[GGA-PBEsol] rock-salt strontium telluride in Fm-3m: V/N = 36 Å³/atom
[MACE-MPA-0 (machine-learned potential)] LaScNiO4 in I4mm: V/N = 12 Å³/atom
[PET-MAD-S 1.6 (machine-learned potential)] tetragonal AlGaN2 in P4/mmm: V/N = 9 Å³/atom
[rev-vdW-DF2] trigonal lithium metathioborate in P3m1, uniaxial [0001] strain of +2%: V/N = 15 Å³/atom
[PET-OMat-S (machine-learned potential)] Ag5Ge2 in R-3m, +1% biaxial strain in the (10-10) plane: V/N = 19 Å³/atom
[SCAN] Al4AsSb3 in Amm2: V/N = 28 Å³/atom
[PET-OMat-S (machine-learned potential)] monoclinic W3MoSi8 in C2/m, biaxially strained by +1.5% in the (010) plane: V/N = 14 Å³/atom
[GGA-PBEsol] Ru2AsS in Pmm2, at 5 GPa: V/N = 15 Å³/atom
[GGA-PBEsol] rhombohedral Al2PAs in R3m: V/N = 22 Å³/atom
[rev-vdW-DF2] rhombohedral MnPTe3 in R-3: V/N = 25 Å³/atom
[r²SCAN] hexagonal KSrCO3F in P-6m2: V/N = 16 Å³/atom; vs experimental value: volume = 16.07 Å³/atom (293 K, diffraction)
[r²SCAN] rhombohedral CdHgSe2 in R3m: V/N = 29 Å³/atom